{"compound": "Y7Pd2Se2", "space_group": "Imm2", "method": "MACE-MPA-0 (machine-learned potential)", "volume [Å³ per atom]": 26}
{"compound": "BaFeRhP2", "space_group": "I-4m2", "method": "PBEsol", "volume [Å³ per atom]": 18}
{"compound": "NaLi3Ti4Ir4Sn4", "space_group": "P-43m", "method": "PBEsol", "volume [Å³ per atom]": 16}
{"compound": "Mo2WPt6Ni3", "space_group": "Cmmm", "method": "r2SCAN+rVV10", "volume [Å³ per atom]": 14}
{"compound": "TaTiVSnS8", "space_group": "P2/m", "method": "BEEF-vdW", "volume [Å³ per atom]": 22}
{"compound": "Zr4InC2S", "space_group": "P-6m2", "method": "r2SCAN", "volume [Å³ per atom]": 17}
{"compound": "Sc6Sb5Te", "space_group": "C2/m", "method": "PET-MAD-S 1.6 (machine-learned potential)", "volume [Å³ per atom]": 26}
{"compound": "Zr2TaGe2", "space_group": "P4/mbm", "method": "r2SCAN+SOC", "volume [Å³ per atom]": 18}
{"compound": "KCl2F", "space_group": "P4/mmm", "method": "r2SCAN", "volume [Å³ per atom]": 24}
{"compound": "CaPtZn3", "space_group": "Cmcm", "method": "r2SCAN", "volume [Å³ per atom]": 19}
{"compound": "HfAu4Hg", "space_group": "C2/m", "method": "PBEsol", "volume [Å³ per atom]": 18}
{"compound": "Au4Ag2Cd2Sn", "space_group": "C2/m", "method": "HSE06", "volume [Å³ per atom]": 19}
{"compound": "NbWMo3", "space_group": "I4mm", "method": "r2SCAN", "volume [Å³ per atom]": 16}
{"compound": "σ-nickel diphosphate", "method": "HSE06", "remark": "not the ground state", "volume [Å³ per atom]": 10, "lab value": "volume 10.68 Å³/atom (diffraction)"}
{"compound": "InSb2", "space_group": "P6/mmm", "method": "r2SCAN", "volume [Å³ per atom]": 28}
{"compound": "Zr4CoNiPt2", "space_group": "Pm", "method": "HSE03", "volume [Å³ per atom]": 18}
{"compound": "CaIrAlGa5", "space_group": "P4mm", "method": "PBEsol", "volume [Å³ per atom]": 19}
{"compound": "Rh6CrReAs8", "space_group": "Cm", "method": "PBEsol", "volume [Å³ per atom]": 15}
{"compound": "Hf3Si2", "space_group": "P4/mbm", "method": "SevenNet-0 (machine-learned potential)", "volume [Å³ per atom]": 18}
{"compound": "Mg4Zr3TiO12", "space_group": "P-1", "method": "r2SCAN", "volume [Å³ per atom]": 11}
{"compound": "Fr2Tl3I5", "space_group": "C2/m", "method": "PET-MAD-S 1.6 (machine-learned potential)", "volume [Å³ per atom]": 51}
{"compound": "PbVO3Cl", "space_group": "Pnma", "method": "r2SCAN", "volume [Å³ per atom]": 16}
{"compound": "HfGa3", "space_group": "Fmmm", "method": "PBEsol", "volume [Å³ per atom]": 17, "lab value": "HfGa3 (I4/mmm): volume 17.01 Å³/atom (diffraction)"}
{"compound": "Ca8Mg5Zn", "space_group": "Cmmm", "method": "PBEsol", "volume [Å³ per atom]": 31}
{"compound": "RuPtNi3Al5", "space_group": "P4mm", "method": "PET-OMat-S (machine-learned potential)", "volume [Å³ per atom]": 13}
{"compound": "ZrTa2NbN4", "space_group": "P-6m2", "method": "r2SCAN", "volume [Å³ per atom]": 11}
{"compound": "Ta6Al7", "space_group": "R-3m", "method": "PBEsol", "volume [Å³ per atom]": 16}
{"compound": "LiAl2Pt3Pd6", "space_group": "C2/m", "method": "PBEsol", "volume [Å³ per atom]": 14}
{"compound": "Hf3Zr2WSi6C12", "space_group": "P31m", "method": "SCAN+rVV10", "volume [Å³ per atom]": 13}
{"compound": "Sc2S", "space_group": "P4/nmm", "method": "SevenNet-l3i5 (machine-learned potential)", "volume [Å³ per atom]": 20}
{"compound": "MnBi2FeO6", "space_group": "R-3", "method": "r2SCAN", "volume [Å³ per atom]": 12}
{"compound": "BaZn2AlGa4", "space_group": "Immm", "method": "r2SCAN", "volume [Å³ per atom]": 20}